Compound & Symmetry & Case & expt. & Theory & Volume per atom [Å^3/atom] \\
\hline
C$_4$HN$_5$ & P2$_1$/c & external pressure of 6 GPa & C4HN5 (P21/c) at ambient pressure: volume = 12.72 Å³/atom (200 K, diffraction) & PET-OMAD-S+D3(BJ) (machine-learned potential) & 9.6 \\
VClBr$_3$ & Pmn2$_1$ & external pressure of 1.5 GPa & - & r2SCAN+D3(BJ) & 28.5 \\
CsRbCu$_2$H$_4$ & F$\bar{4}$3m & - & - & DFT (LDA) & 14.3 \\
Y$_2$Pd$_2$O$_5$ & P4$_2$/m & - & - & DFT-r2SCAN & 12.5 \\
PbZnSTe & R3m & external pressure of 0.5 GPa & - & MACE-MPA-0 (machine-learned potential) & 26.1 \\
InGaSb$_2$ & P4/mmm & +3% uniaxial deformation along [110] & - & DFT-PBEsol & 25.9 \\
MgCl2 & Fm-3m & - & MgCl2 (P-3m1): volume = 22.68 Å³/atom (diffraction) & r2SCAN+D3(BJ) & 20.8 \\
dicalcium ruthenate & Cmce & external pressure of 12 GPa & Ca2RuO4 (Pbca) at ambient pressure: volume = 12.69 Å³/atom (diffraction) & DFT-r2SCAN & 11.7 \\
Cd3ZnSTeSe2 & Amm2 & - & - & vdW-DF2 & 31.2 \\
half-Heusler ThRhSb & - & - & - & DFT-r2SCAN & 25.1 \\
TiFe$_6$Ge$_4$Si$_2$ & P6/mmm & - & - & PET-OMat-S (machine-learned potential) & 12.8 \\
CO2 & R-3c & at 2 GPa & CO2 (Pa-3) at ambient pressure: volume = 14.82 Å³/atom (150 K, diffraction) & r2SCAN+rVV10 & 12.0 \\
FeCoPd4Ni5 & Cm & +1.5% biaxial strain in the (001) plane & - & DFT-r2SCAN & 12.6 \\
InNbO4 & Cc & - & InNbO4 (P2/c): volume = 11.96 Å³/atom (diffraction) & r2SCAN+rVV10 & 12.1 \\
Hf$_5$Ga$_2$C$_3$ & R$\bar{3}$m & (10$\bar{1}$0) biaxial strain, ε = +1.6% & - & MACE-MPA-0 (machine-learned potential) & 16.0 \\
PdTe$_5$ & C2/m & (001) biaxial strain, ε = -2% & - & PET-OMat-S (machine-learned potential) & 29.0 \\
copper aluminum ditelluride & I$\bar{4}$2d & +0.8% uniaxial deformation along [100] & - & DFT-r2SCAN & 27.5 \\
Au$_3$NO$_3$Se & R3c & - & - & DFT-PBEsol & 15.5 \\
Au$_2$Ag$_6$P & Immm & - & - & DFT-r2SCAN & 17.2 \\
SrPb2As2 & P-3m1 & - & - & DFT-PBEsol & 29.9 \\
HfCu$_4$Zn & F$\bar{4}$3m & - & - & DFT-PBEsol & 13.2 \\
CoPb$_2$ & Fddd & - & - & PET-OMat-S (machine-learned potential) & 21.9 \\
CoPd$_2$PtS$_6$ & R$\bar{3}$ & - & - & DFT-HSE06 & 17.1 \\
CsKUBr$_6$ & F$\bar{4}$3m & (111) biaxial strain, ε = +0.5% & - & DFT-PBEsol & 36.0 \\